Simulation summary

| formula | symmetry | system | method | result | expt. |
|---|---|---|---|---|---|
| AlSe3Y | P21/c, monoclinic | - | r2SCAN+rVV10 | shear modulus 22 GPa; elastic modulus (E) 56 GPa | - |
| ordered W0.875Mo0.125 | R-3m, rhombohedral | dilute Hf solute | r²SCAN | hafnium heat of solution -0.19 eV; solution energy of Hf at the solubility limit 0.30 eV; Hf impurity relaxation volume Ω_rel 3.9 Å^3 | - |
| Sr7MnZr8(BO3)16 | R-3 | - | r2SCAN0 | mass per unit volume 4.09 g/cm3; energy relative to competing phases 17 meV/atom | - |
| Co7Ge6Hf4 | Im-3m, cubic | - | r²SCAN | maximum local moment m_max 1.01 μ_B; magnetisation μ0M 0.05 T; unsigned degree of spin polarisation at EF 95 %; min(E_non-FM) − EFM -14 meV per magnetic atom | - |
| SrZn5 | Pnma, orthorhombic | - | r²SCAN | volume per atom 18.7 Å^3/atom | volume = 19.59 Å³/atom (diffraction) |
| Mn5Co3 | Im-3m | - | r2SCAN with the RPA's correction | average vacancy-set energy with RPA correction 1.74 eV | - |
| Mn4Al3 | I4/mmm | no spin | r²SCAN | heat of formation 0.03 eV atom⁻¹ | - |
| orthorhombic MgN2Sn | - | - | evGW0 | calculated band gap Eg 2.68 eV | MgN2Sn (alloy, Fm-3m): band gap = 2.3 eV |
| Au2Mg3Sn | P-3m1, trigonal | neutral vacant magnesium site, under magnesium-rich conditions | r²SCAN | formation enthalpy 0.78 eV | - |
| α-CNb2 | Pnma, orthorhombic | - | LDA | volume per atom 13.5 Å^3/atom | - |
| CoGe3Hf3 (113) | C2/m, monoclinic | spin-unpolarized | r²SCAN | workfunction 4.45 eV | - |
| Al2Hf5N3 | R-3m, rhombohedral | - | r²SCAN | shear modulus 131 GPa; elastic modulus (E) 316 GPa | - |
| LiNi9O10 | P-1, triclinic | - | r²SCAN | shear modulus 99 GPa; elastic modulus (E) 255 GPa | - |
| PbSnTe2 | P4/mmm, tetragonal | - | the study of doping limits (r2SCAN+rVV10, against HSE06's band edges) | CBM energy minus n-type Fermi-level pinning energy 0.378 eV; VBM-referenced Fermi energy at the hole-doping limit -0.83 eV | - |
| Al8BIn3P12 | P1, triclinic | - | r²SCAN | mass per unit volume 3.14 g/cm3; energy relative to competing phases 69 meV/atom; cohesive energy per atom 4.02 eV atom⁻¹ | - |
| NdMgCu4 | F-43m | - | r²SCAN | bulk elastic modulus 95 GPa | - |